## alpha-PbO2-type SnO₂ (010) surface [Pbcn], 11.7 Å thick layer
revPBE+D3(BJ) results
calculated direct gap Eg,dir: 1.096 eV
measured: SnO2 (Pbcn): band gap 3.74 eV (film, optical transmission)

## AlIn3As4 [P-43m], Zn substituting for Al, 1 in 4
PBE results
lattice parameter a: 6.063 Å
average bond length at the dopant site (4 nearest neighbors): 2.505 Å
volumetric strain based on volume per atom: -0.110 %

## LiO4I [I41/a], sheet, 3 layers
PBE+D3(BJ) results
remark: doubtful
hole conductivity effective mass (directional harmonic mean): 6.789 m0

## Ti3O [P-31c], Cl substituting for O (site 1 of 2), 1 in 12
SevenNet-l3i5 (machine-learned potential) results
ΔE_sub: 4.33 eV

## MgZnO2 [P3m1], (11-20) surface, 9.8 Å film
PBE results
remark: doubtful: it includes the strain energy of another functional's geometry
surface energy: 1.15 J m-2

## Ga₂Al₃As₄Sb [Cm], Sn substituting for Al (Sn_Al) (next to 3 As and 1 Sb), 1/9 substitution
PBEsol results
calculated E_LUMO − E_HOMO: 0.000 eV

## LaY₃Al₈ [P4̄m2]
LDA results
calculated bandgap energy: 0.00 eV

## CsKS3 [Cmc21]
PBEsol results
isotropic aggregate VS: 1.722 km s⁻¹
Debye temperature (elastic): 184.7 K

## B-type Sc2O3 [C2/m], F substituting for O (site 2 of 5), 1 in 18
LDA results
calculated widest gap in the density of states around EF: 3.297 eV
calculated E_LUMO − E_HOMO: 0.000 eV
measured: undoped Sc2O3 (Ia-3): band gap 5.7 eV

## NbB₂, (112̄0)-cut slab, ~9 Å thick, outermost Nb replaced by Hf
PBE results
work function φ: 4.63 eV

## HfZr₂TiSi₄ [Pm]
PW91 results
near-Fermi-level density of states (DOS, window half-width ≈ 0.4 eV): 0.351 states/eV per atom

## Sc₂Ge₂Te₅ [P3̄m1], Al substituting for Ge (Al_Ge), 1/8 substitution
rVV10 results
remark: doubtful: the moment doesn't fit the electron count, so bands are partly filled on this k-mesh
net μ_spin per cell: 0.553 μ_B
maximum site-projected spin moment: 0.096 μ_B

## Hf₂MoWO₁₀ [Cm]
r2SCAN+rVV10 results
remark: doubtful: the cell and its end members may not have kept one structure
excess enthalpy over a mechanical mixture of Pm HfWO₅ and Pm HfMoO₅: 1.218 meV atom⁻¹

## La₂TiBiO₆ [R3], neutral missing La atom (V_La) (site 2 of 2), 30-atom supercell
HSE06 results
calculated widest gap in the density of states around EF: 3.279 eV
calculated E_LUMO − E_HOMO: 3.279 eV

## TiSi₃C₄ [P3m1], P substituting for C (P_C) (site 4 of 4), 1/16 substitution
LDA results
lattice parameter a: 3.150 Å
cell parameter along the c axis: 10.40 Å
average bond length at the dopant site (4 nearest neighbors): 2.247 Å
volumetric strain based on volume per atom: 3.410 %

## orthorhombic BaCl₂
HSE06@PBE results
calculated widest gap in the density of states around EF: 6.445 eV
calculated E_LUMO − E_HOMO: 6.445 eV

## B₂NP, (112̄0)-cut slab, film thickness ~7 Å, plane indexed on the ordered lattice, Sb replacing the outermost P atoms
PBEsol+D3 results
CBM depth below vacuum: 4.04 eV

## TiSnSe₄ (110) surface [Imma], 8.0 Å thick layer
PBE results
average nearest-neighbour interatomic distance: 2.542 Å
film thickness measured between the outermost atomic centers: 6.148 Å
minimum distance between any two atoms: 2.432 Å

## Al₅GaN₆ (101̄0) surface [P31m], 14.1 Å thick layer
LDA results
remark: doubtful: it includes the strain energy of another functional's geometry
surface energy: 2.55 J m-2

## Ga₂AlPSb₂ [P3m1]
PBE results
remark: doubtful: it includes the strain energy of another functional's geometry
ΔEf: -0.17 eV/atom

## ZrVAs₂Cl₂ [Pm], atomically thin sheet, 1 monolayer
PBE+D3(BJ) results
net magnetic moment μ: 0.16 μB/atom

## InBr [Cmcm], atomically thin sheet, 1 monolayer
LDA (VWN) results
calculated direct gap Eg,dir: 2.452 eV
measured: bulk InBr (Cmcm): smallest direct gap 2.33 eV (2 K, polarised reflection)

## Mn₂AlSb [P2₁]
SevenNet-0 (machine-learned potential) results
remark: without LO-TO splitting
highest Γ-point phonon frequency: 351 cm^-1

## rammelsbergite (NiAs2) [Pnnm], (100) surface, 4.7 Å film
PBEsol results
near-Fermi-level density of states (DOS, window half-width ≈ 0.2 eV): 0.636 states/eV per atom

## In₈Al₂P₆SbAs₃ [Pm]
r2SCAN results
remark: doubtful: it includes the strain energy of another functional's geometry
excess enthalpy over a mechanical mixture of R3m In₄AlP₃As₂ and R3m In₄AlP₃Sb₂: -0.938 meV atom⁻¹

## SnGe₅ (112̄0) surface [P3m1], H-passivated thin film, t = 4.2 Å
PBE results
CBM depth below vacuum: 3.37 eV

## CoTa2O6 [P42/mnm], (001) surface, 9.0 Å film
HSE06 results
maximum site-projected spin moment: 2.716 μ_B

## Cu₂WP₂Cl₂ [Fmm2], atomically thin sheet, N = 2 layers
r2SCAN+D3(BJ) results
cleavage energy Ecl: 0.42 J m-2

## Hf2Zr2N3 [R3m], O substituting for N (next to 6 Hf), 1 in 12
PBE results
remark: doubtful
near-Fermi-level density of states (DOS, window half-width ≈ 0.4 eV): 0.405 states/eV per atom

## PbSrSn₂O₆ [P4/mmm]
MACE-MPA-0 (machine-learned potential) results
volume: 13.9 A^3/atom

## Ga₆SeS₅ [Cm], atomically thin sheet, N = 2 layers
PBE0@PBE results
remark: doubtful
E_vac − E_VBM: 6.77 eV

## CoCu2 [P-3m1], (11-20) surface, 6.2 Å film
PW91 results
work function φ: 4.49 eV